Formula, Space group, System, experiment, Method, Remark, Result
Na3MoO3F3, R3, -, "a = 5.631, c = 14.546 Å (diffraction)", r2SCAN meta-GGA, -, unit-cell edge length a 5.591 Å; lattice parameter c 14.54 Å; density ρ 3.416 g cm⁻³; average nearest-neighbor distance ⟨d_NN⟩ 2.020 Å
rhombohedral RuTi4, "R-3m, No. 166", -, -, r2SCAN meta-GGA, -, unit-cell edge length a 4.461 Å; lattice parameter c 13.86 Å; density ρ 6.100 g cm⁻³; average nearest-neighbor distance ⟨d_NN⟩ 2.599 Å; mean Ti–neighbor distance (4 nearest neighbors) 2.670 Å
monoclinic Ga6P3SbAs2, "Cm, No. 8", -, -, r2SCAN meta-GGA, -, unit-cell edge length a 14.81 Å; lattice parameter b 3.971 Å; lattice parameter c 9.497 Å; density ρ 4.840 g cm⁻³; average nearest-neighbor distance ⟨d_NN⟩ 2.402 Å; β (conventional cell) 105.9 °
orthorhombic AuSrSi3, "Fmm2, No. 42", -, -, DFT (PBEsol), -, unit-cell edge length a 6.230 Å; lattice parameter b 6.202 Å; lattice parameter c 9.840 Å; density ρ 6.443 g cm⁻³; average nearest-neighbor distance ⟨d_NN⟩ 2.649 Å; mean Si–neighbor distance (4 nearest neighbors) 2.510 Å
monoclinic lanthanum niobate, -, +2% biaxial strain in the (010) plane, "LaNbO4 (monoclinic fergusonite, C2/c): a = 5.558, b = 11.529, c = 5.201 Å (300 K, I2/a setting, powder XRD, on the paper's own axes); unstrained LaNbO4 (monoclinic, C2/c): density 5.906 g/cm³ (powder, X-ray density, XRD unit cell)", r2SCAN meta-GGA, -, unit-cell edge length a 7.548 Å; lattice parameter b 11.38 Å; lattice parameter c 5.345 Å; density ρ 5.714 g cm⁻³; average nearest-neighbor distance ⟨d_NN⟩ 1.982 Å; minimum first-shell distance around O 1.856 Å
trigonal Zn3CdS3Te, "P3m1, No. 156", -, -, HSE06 hybrid DFT, -, unit-cell edge length a 4.045 Å; lattice parameter c 13.28 Å; density ρ 4.699 g cm⁻³; average nearest-neighbor distance ⟨d_NN⟩ 2.416 Å; minimum first-shell distance around S 2.331 Å; longest S–X distance (X = first-shell neighbor) 2.547 Å
rhombohedral Al2Ga3P3As2, "R3m, No. 160", -, -, r2SCAN meta-GGA, -, unit-cell edge length a 3.922 Å; lattice parameter c 48.02 Å; density ρ 3.940 g cm⁻³; average nearest-neighbor distance ⟨d_NN⟩ 2.383 Å
chalcopyrite cadmium silicon phosphide, -, -, "a = 5.678 Å, density 4 g/cm³ (chalcopyrite)", r2SCAN meta-GGA, -, unit-cell edge length a 5.694 Å; lattice parameter c 10.48 Å; density ρ 3.956 g cm⁻³; average nearest-neighbor distance ⟨d_NN⟩ 2.334 Å
chalcopyrite AgAlS2, I-42d, +1% uniaxial strain along [001], "unstrained AgAlS2 (chalcopyrite, I-42d): a = 5.707, c = 10.28 Å (298 K), density 3.94 g/cm³", r2SCAN meta-GGA, -, unit-cell edge length a 5.707 Å; lattice parameter c 10.45 Å; density ρ 3.883 g cm⁻³; average nearest-neighbor distance ⟨d_NN⟩ 2.336 Å; minimum first-shell distance around S 2.260 Å; longest S–X distance (X = first-shell neighbor) 2.565 Å
tetragonal CoSc2, "I4/mcm, No. 140", -, "a = 6.377, c = 5.618 Å (X-ray diffraction)", r2SCAN meta-GGA, -, unit-cell edge length a 6.275 Å; lattice parameter c 5.625 Å; density ρ 4.463 g cm⁻³; average nearest-neighbor distance ⟨d_NN⟩ 2.701 Å; mean Sc–neighbor distance (4 nearest neighbors) 2.701 Å
rhombohedral MgCaLi2Cl6, "R3, No. 146", -, -, r2SCAN meta-GGA, -, unit-cell edge length a 6.479 Å; lattice parameter c 17.86 Å; density ρ 2.233 g cm⁻³; average nearest-neighbor distance ⟨d_NN⟩ 2.505 Å; mean Cl–neighbor distance (4 nearest neighbors) 2.614 Å
Rb2PtSe2, Immm, -, -, r2SCAN meta-GGA, -, unit-cell edge length a 3.796 Å; lattice parameter b 7.641 Å; lattice parameter c 10.17 Å; density ρ 5.897 g cm⁻³; average nearest-neighbor distance ⟨d_NN⟩ 2.892 Å; mean Pt–neighbor distance (4 nearest neighbors) 2.498 Å
MgZnO2, Cmmm, -, -, r2SCAN meta-GGA, -, unit-cell edge length a 7.766 Å; lattice parameter b 7.780 Å; lattice parameter c 3.269 Å; density ρ 4.092 g cm⁻³; average nearest-neighbor distance ⟨d_NN⟩ 1.946 Å; minimum first-shell distance around O 1.936 Å
trigonal Zn5HgMg2Se8, "P3m1, No. 156", +1.5% uniaxial strain along [11-20], -, HSE06 hybrid DFT, -, unit-cell edge length a 4.107 Å; lattice parameter c 26.94 Å; density ρ 5.046 g cm⁻³; average nearest-neighbor distance ⟨d_NN⟩ 2.500 Å; minimum first-shell distance around Hg 2.628 Å; longest Hg–X distance (X = first-shell neighbor) 2.639 Å
orthorhombic MgSr2Sb2, "Cmc21, No. 36", -, -, r2SCAN meta-GGA, -, unit-cell edge length a 4.773 Å; lattice parameter b 17.89 Å; lattice parameter c 8.036 Å; density ρ 4.290 g cm⁻³; average nearest-neighbor distance ⟨d_NN⟩ 3.053 Å; mean Sb–neighbor distance (2 nearest neighbors) 2.919 Å
trigonal Al2In2PAs3, "P3m1, No. 156", -, -, r2SCAN meta-GGA, -, unit-cell edge length a 4.115 Å; lattice parameter c 13.60 Å; density ρ 4.490 g cm⁻³; average nearest-neighbor distance ⟨d_NN⟩ 2.491 Å
cubic Cd3BeS4, "P-43m, No. 215", -, -, r2SCAN meta-GGA, -, unit-cell edge length a 5.615 Å; density ρ 4.450 g cm⁻³; average nearest-neighbor distance ⟨d_NN⟩ 2.298 Å; mean Cd–neighbor distance (4 nearest neighbors) 2.537 Å
trigonal CoMg2O3, "P-3m1, No. 164", -, -, HSE06 hybrid DFT, -, unit-cell edge length a 2.985 Å; lattice parameter c 7.295 Å; density ρ 4.588 g cm⁻³; average nearest-neighbor distance ⟨d_NN⟩ 2.100 Å; mean Co–neighbor distance (6 nearest neighbors) 2.130 Å
tetragonal ordered ScIn0.5Al0.5, "P4/mmm, No. 123", -, -, r2SCAN meta-GGA, -, unit-cell edge length a 3.144 Å; lattice parameter c 8.416 Å; density ρ 4.626 g cm⁻³; average nearest-neighbor distance ⟨d_NN⟩ 3.019 Å; mean Sc–neighbor distance (12 nearest neighbors) 3.089 Å
monoclinic Au5W, "P2/m, No. 10", -, -, r2SCAN meta-GGA, "doubtful: the cells may be in different spin or electronic states, so their differences needn't come from the stated change", unit-cell edge length a 4.323 Å; lattice parameter b 3.989 Å; lattice parameter c 6.366 Å; density ρ 18.79 g cm⁻³; average nearest-neighbor distance ⟨d_NN⟩ 2.787 Å
orthorhombic InScLaMg, "Imm2, No. 44", -, -, r2SCAN meta-GGA, -, unit-cell edge length a 5.317 Å; lattice parameter b 5.319 Å; lattice parameter c 7.535 Å; density ρ 5.034 g cm⁻³; average nearest-neighbor distance ⟨d_NN⟩ 3.258 Å; mean In–neighbor distance (8 nearest neighbors) 3.259 Å
monoclinic GaAlIn2P2Sb2, "Cm, No. 8", -1.6% biaxial strain in the (010) plane, -, HSE06 hybrid DFT, -, unit-cell edge length a 13.93 Å; lattice parameter b 4.279 Å; lattice parameter c 7.236 Å; density ρ 4.942 g cm⁻³; average nearest-neighbor distance ⟨d_NN⟩ 2.487 Å; minimum first-shell distance around Sb 2.617 Å
tetragonal SnCdLi2S4, "I-42m, No. 121", -1.5% biaxial strain in the (001) plane, -, r2SCAN meta-GGA, -, unit-cell edge length a 5.578 Å; lattice parameter c 11.54 Å; density ρ 3.451 g cm⁻³; average nearest-neighbor distance ⟨d_NN⟩ 2.424 Å; minimum first-shell distance around Li 2.418 Å; longest Li–X distance (X = first-shell neighbor) 2.418 Å
GaAl3P2Sb2, R3m, -, -, r2SCAN meta-GGA, -, unit-cell edge length a 4.116 Å; lattice parameter c 40.45 Å; density ρ 3.828 g cm⁻³; average nearest-neighbor distance ⟨d_NN⟩ 2.466 Å
triclinic H3F2, "P1, No. 1", at 4.5 GPa, -, r²SCAN+D3(BJ), doubtful, unit-cell edge length a 3.412 Å; lattice parameter c 6.754 Å; average nearest-neighbor distance ⟨d_NN⟩ 0.940 Å; longest H–X distance (X = first-shell neighbor) 0.993 Å
tetragonal Au2CaGe2, "I4/mmm, No. 139", -, "a = 4.43, c = 10.23 Å (ThCr2Si2 type, X-ray diffraction), density 9.58 g/cm³ (ThCr2Si2 type, X-ray density, X-ray diffraction)", r2SCAN meta-GGA, -, unit-cell edge length a 4.447 Å; lattice parameter c 10.34 Å; density ρ 9.408 g cm⁻³; average nearest-neighbor distance ⟨d_NN⟩ 2.694 Å
monoclinic In2AuAgZr8, "C2/m, No. 12", +3% biaxial strain in the (001) plane, -, r2SCAN meta-GGA, -, unit-cell edge length a 8.957 Å; lattice parameter b 8.978 Å; lattice parameter c 6.939 Å; density ρ 7.949 g cm⁻³; average nearest-neighbor distance ⟨d_NN⟩ 3.100 Å; minimum first-shell distance around Zr 3.090 Å
rhombohedral LaLuO2, "R-3m, No. 166", -, -, r2SCAN meta-GGA, -, unit-cell edge length a 3.396 Å; lattice parameter c 18.08 Å; density ρ 9.543 g cm⁻³; average nearest-neighbor distance ⟨d_NN⟩ 2.376 Å
tetragonal Sn2InAu, "P4mm, No. 99", -, -, DFT (PBEsol), -, unit-cell edge length a 3.338 Å; lattice parameter c 8.367 Å; density ρ 9.780 g cm⁻³; average nearest-neighbor distance ⟨d_NN⟩ 3.056 Å
orthorhombic Bi2TeO6, "Ccce, No. 68", -, -, r2SCAN meta-GGA, -, unit-cell edge length a 5.657 Å; lattice parameter b 16.18 Å; lattice parameter c 5.673 Å; density ρ 8.208 g cm⁻³; average nearest-neighbor distance ⟨d_NN⟩ 2.049 Å; mean Te–neighbor distance (4 nearest neighbors) 1.837 Å
Na2Ga2OSe3, C2, -1% uniaxial strain along [010], -, r2SCAN meta-GGA, -, unit-cell edge length a 10.51 Å; lattice parameter b 6.321 Å; lattice parameter c 6.138 Å; density ρ 4.088 g cm⁻³; average nearest-neighbor distance ⟨d_NN⟩ 2.196 Å; minimum first-shell distance around Se 2.392 Å
CsBeAs, C2/m, -, -, r2SCAN meta-GGA, -, unit-cell edge length a 14.15 Å; lattice parameter b 3.876 Å; lattice parameter c 6.695 Å; density ρ 4.100 g cm⁻³; average nearest-neighbor distance ⟨d_NN⟩ 2.661 Å; β (conventional cell) 106.9 °